Within r²SCAN, trilithium antimonide [Fm-3m] is found to have a lattice constant a of 6.532 Å, a density of 3.398 g/cm³, a mean distance to the nearest neighbour of 2.828 Å, a shortest distance from Sb to its first shell of neighbours of 2.828 Å and a longest distance from Sb to its first shell of neighbours of 2.828 Å. Measurements on Li3Sb (Fm-3m) find a = 6.576 Å and a density of 3.34 g/cm³ (β, X-ray density).
Within PBEsol, Ti2AlC MAX phase [P63/mmc] (at 15 GPa) is found to have a lattice constant a of 2.955 Å, a lattice constant c of 13.22 Å, a density of 4.476 g/cm³, a mean distance to the nearest neighbour of 2.227 Å, a shortest distance from Ti to its first shell of neighbours of 2.050 Å and a longest distance from Ti to its first shell of neighbours of 2.050 Å. Measurements on Ti2AlC (211 MAX phase, P63/mmc) at ambient pressure find a density of 4.1 g/cm³. Measurements on Ti2AlC (P63/mmc) at ambient pressure find a = 3.062, c = 13.668 Å (X-ray diffraction refinement).
LaRu2Si2 [Fmmm] was studied in PBEsol, where its lattice constant a equals 5.938 Å, its lattice constant b equals 5.941 Å, its lattice constant c equals 9.835 Å, its density equals 7.604 g/cm³, its mean distance to the nearest neighbour equals 2.545 Å and its mean distance from La to its 18 nearest neighbours equals 3.284 Å.
Within PBEsol, PbCdSe2 [R-3m] is found to have a lattice constant a of 4.157 Å, a lattice constant c of 20.26 Å, a density of 7.849 g/cm³ and a mean distance to the nearest neighbour of 2.888 Å.
magnesium aluminium oxide spinel [Fd-3m] was studied in PBEsol, where its lattice constant a equals 8.105 Å, its density equals 3.549 g/cm³, its mean distance to the nearest neighbour equals 1.926 Å, its shortest distance from O to its first shell of neighbours equals 1.923 Å and its longest distance from O to its first shell of neighbours equals 1.944 Å. Measurements on MgAl2O4 (Fd-3m) find a = 8.09 Å and a density of 3.57 g/cm³.
TaNb2CN2 [P-6m2] was studied in PBEsol, where its lattice constant a equals 2.962 Å, its lattice constant c equals 8.561 Å, its density equals 10.38 g/cm³ and its mean distance to the nearest neighbour equals 2.211 Å.
Within PBEsol, γ-molybdenum monocarbide [P-6m2] (at 10 GPa) is found to have a lattice constant a of 2.866 Å, a lattice constant c of 2.788 Å, a density of 9.037 g/cm³, a mean distance to the nearest neighbour of 2.164 Å, a shortest distance from Mo to its first shell of neighbours of 2.164 Å and a longest distance from Mo to its first shell of neighbours of 2.164 Å. Experiment gives MoC (WC type, P-6m2) at ambient pressure a density of 8.774 g/cm³ (298 K, theoretical, from lattice constants). Experiment gives MoC (γ, WC type, P-6m2) at ambient pressure a = 2.9, c = 2.82 Å (phase in sintered diamond-Mo composite, X-ray diffraction).
rock-salt magnesium monoxide (at 3 GPa) was studied in PBEsol, where its lattice constant a equals 4.185 Å, its density equals 3.651 g/cm³, its mean distance to the nearest neighbour equals 2.093 Å, its shortest distance from Mg to its first shell of neighbours equals 2.093 Å, its longest distance from Mg to its first shell of neighbours equals 2.093 Å and its change in volume equals -1.808 %. As measured, MgO (Fm-3m) at ambient pressure has a = 4.216 Å. As measured, MgO (periclase, Fm-3m) at ambient pressure has a density of 3.58 g/cm³ (298 K).
ScAlN2 [P4/mmm] (+2.4% uniaxial strain along [110]) was studied in PBEsol, where its lattice constant a equals 3.063 Å, its lattice constant c equals 4.285 Å, its density equals 4.129 g/cm³, its mean distance to the nearest neighbour equals 2.135 Å, its shortest distance from Al to its first shell of neighbours equals 2.135 Å and its longest distance from Al to its first shell of neighbours equals 2.197 Å.
nickeline (NiAs) [P63/mmc] (+1% biaxial strain in the (0001) plane) was studied in PBEsol, where its lattice constant a equals 3.636 Å, its lattice constant c equals 4.895 Å, its density equals 7.917 g/cm³, its mean distance to the nearest neighbour equals 2.430 Å, its shortest distance from Ni to its first shell of neighbours equals 2.430 Å and its longest distance from Ni to its first shell of neighbours equals 2.447 Å. In the lab, unstrained NiAs (niccolite, P63/mmc) shows a density of 7.5 g/cm³ (specific gravity of natural mineral). In the lab, unstrained NiAs (nickeline, P63/mmc) shows a = 3.602, c = 5.009 Å.
fluorite-type LuH2 [Fm-3m] was studied in PBEsol, where its lattice constant a equals 4.964 Å, its density equals 9.612 g/cm³, its mean distance to the nearest neighbour equals 2.149 Å and its mean distance from Lu to its 8 nearest neighbours equals 2.149 Å. In experiments on it, a = 5.032 Å (cubic fluorite, powder XRD) and the density is 9.22 g/cm³ (fluorite).
Within PBEsol, zinc-blende GaAs [F-43m] (at 1 GPa) is found to have a lattice constant a of 5.635 Å, a density of 5.369 g/cm³, a mean distance to the nearest neighbour of 2.440 Å, a shortest distance from As to its first shell of neighbours of 2.440 Å, a longest distance from As to its first shell of neighbours of 2.440 Å and a change in volume of -1.357 %. Experimentally, GaAs (cubic, F-43m) at ambient pressure has a density of 5.32 g/cm³ (298 K). Experimentally, GaAs (zincblende, F-43m) at ambient pressure has a = 5.653 Å (300 K).
Within PBEsol, CuAl3 [P4/mmm] is found to have a lattice constant a of 2.777 Å, a lattice constant c of 7.611 Å, a density of 4.089 g/cm³ and a mean distance to the nearest neighbour of 2.637 Å.
Within r²SCAN, dicesium tin hexaiodide [Fm-3m] is found to have a lattice constant a of 11.84 Å, a density of 4.585 g/cm³ and a mean distance to the nearest neighbour of 3.174 Å. When it is measured, a = 11.642 Å (cubic K2PtCl6 type, 300 K, powder XRD).
Within PBEsol, D022 titanium trialuminide [I4/mmm] (-0.8% uniaxial strain along [001]) is found to have a lattice constant a of 3.820 Å, a lattice constant c of 8.487 Å, a density of 3.454 g/cm³, a mean distance to the nearest neighbour of 2.701 Å, a shortest distance from Ti to its first shell of neighbours of 2.701 Å and a longest distance from Ti to its first shell of neighbours of 2.855 Å. When unstrained TiAl3 (I4/mmm) is measured, a = 3.854, c = 8.584 Å (diffraction). When unstrained TiAl3 (I4/mmm) is measured, the density is 3.4 g/cm³.
Within PBEsol, alpha-dilithium oxide is found to have a lattice constant a of 4.586 Å, a density of 2.058 g/cm³, a mean distance to the nearest neighbour of 1.986 Å and a mean distance from O to its 8 nearest neighbours of 1.986 Å. When Li2O (Fm-3m) is measured, a = 4.61 Å (300 K, neutron diffraction) and the density is 2010 kg/m³ (298 K, theoretical density).
GaBAs2 [R3m] (-0.75% biaxial strain in the (0001) plane) was studied in r²SCAN, where its lattice constant a equals 3.669 Å, its lattice constant c equals 18.45 Å, its density equals 5.338 g/cm³, its mean distance to the nearest neighbour equals 2.173 Å, its shortest distance from As to its first shell of neighbours equals 2.069 Å and its longest distance from As to its first shell of neighbours equals 2.435 Å.
LaHg [R-3m] was studied in r²SCAN, where its lattice constant a equals 5.516 Å, its lattice constant c equals 6.747 Å, its density equals 9.513 g/cm³, its mean distance to the nearest neighbour equals 3.373 Å and its mean distance from Hg to its 8 nearest neighbours equals 3.376 Å.
HfSiC2 [P3m1] was studied in PBEsol, where its lattice constant a equals 3.365 Å, its lattice constant c equals 5.319 Å, its density equals 7.342 g/cm³, its mean distance to the nearest neighbour equals 1.945 Å, its shortest distance from Si to its first shell of neighbours equals 1.849 Å and its longest distance from Si to its first shell of neighbours equals 2.007 Å.
dipalladium silicide [P-62m] was studied in PBEsol, where its lattice constant a equals 6.483 Å, its lattice constant c equals 3.432 Å, its density equals 9.607 g/cm³ and its mean distance to the nearest neighbour equals 2.460 Å. Experimentally, it has a = 6.497 Å (Fe2P type (C22), Pd-rich limit) and a density of 9.59 g/cm³.
α-zirconium (+1.2% uniaxial strain along [11-20]) was studied in PBEsol, where its lattice constant a equals 3.178 Å, its lattice constant c equals 5.108 Å, its density equals 6.722 g/cm³, its mean distance to the nearest neighbour equals 3.142 Å, its shortest distance from Zr to its first shell of neighbours equals 3.142 Å and its longest distance from Zr to its first shell of neighbours equals 3.220 Å. In the lab, unstrained Zr (hcp, P63/mmc) shows a = 3.229, c = 5.141 Å. In the lab, unstrained Zr (hexagonal, P63/mmc) shows a density of 6.49 g/cm³.
Within r²SCAN, half-Heusler ScAuSn [F-43m] is found to have a lattice constant a of 6.470 Å, a density of 8.846 g/cm³ and a mean distance to the nearest neighbour of 2.801 Å. Measurements on it find a = 6.419 Å (MgAgAs type).
lanthanum oxyselenide [P-3m1] was studied in PBEsol, where its lattice constant a equals 4.046 Å, its lattice constant c equals 7.093 Å, its density equals 6.421 g/cm³, its mean distance to the nearest neighbour equals 2.531 Å, its shortest distance from O to its first shell of neighbours equals 2.388 Å and its longest distance from O to its first shell of neighbours equals 2.417 Å. In experiments on La2O2Se (P-3m1), a = 4.07, c = 7.124 Å (hexagonal La2O3 type).
MoSi2-type OsAl2 was studied in PBEsol, where its lattice constant a equals 3.156 Å, its lattice constant c equals 8.288 Å, its density equals 9.825 g/cm³, its mean distance to the nearest neighbour equals 2.603 Å, its shortest distance from Os to its first shell of neighbours equals 2.603 Å and its longest distance from Os to its first shell of neighbours equals 3.156 Å. As measured, it has a = 3.162, c = 8.302 Å (MoSi2 type).
Within PBEsol, Ca2PI [R-3m] is found to have a lattice constant a of 4.248 Å, a lattice constant c of 21.99 Å, a density of 3.451 g/cm³, a mean distance to the nearest neighbour of 2.953 Å and a mean distance from P to its 6 nearest neighbours of 2.825 Å. As measured, it has a = 4.31 Å.
Within PBEsol, alpha′-Ag3In is found to have a lattice constant a of 4.140 Å, a density of 10.26 g/cm³, a mean distance to the nearest neighbour of 2.927 Å, a shortest distance from Ag to its first shell of neighbours of 2.927 Å and a longest distance from Ag to its first shell of neighbours of 2.927 Å. In experiments on it, a = 4.144 Å (diffraction).
LiMgPtSn [F-43m] was studied in PBEsol, where its lattice constant a equals 6.415 Å, its density equals 8.683 g/cm³ and its mean distance to the nearest neighbour equals 2.778 Å. Experiment gives it a = 6.397 Å (diffraction).
Within PBEsol, Ca2ZnN2 [I4/mmm] is found to have a lattice constant a of 3.542 Å, a lattice constant c of 12.44 Å, a density of 3.693 g/cm³ and a mean distance to the nearest neighbour of 2.040 Å. When it is measured, a = 3.583, c = 12.658 Å.
WMoGe2Si2 [P4mm] was studied in PBEsol, where its lattice constant a equals 3.249 Å, its lattice constant c equals 8.002 Å, its density equals 9.460 g/cm³ and its mean distance to the nearest neighbour equals 2.620 Å.
antifluorite disodium selenide was studied in PBEsol, where its lattice constant a equals 6.779 Å, its density equals 2.664 g/cm³ and its mean distance to the nearest neighbour equals 2.935 Å. When Na2Se (Fm-3m) is measured, a = 6.823 Å (antifluorite) and the density is 2.625 g/cm³ (283 K).
Within PBEsol, Nb4Al2CN [P-3m1] is found to have a lattice constant a of 3.053 Å, a lattice constant c of 13.94 Å, a density of 6.663 g/cm³ and a mean distance to the nearest neighbour of 2.333 Å.
Within PBEsol, elemental sodium [Im-3m] is found to have a lattice constant a of 4.171 Å, a density of 1.052 g/cm³ and a mean distance to the nearest neighbour of 3.612 Å. Measurements on it find a = 4.29 Å (bcc, 298 K) and a density of 971 kg/m³ (293 K).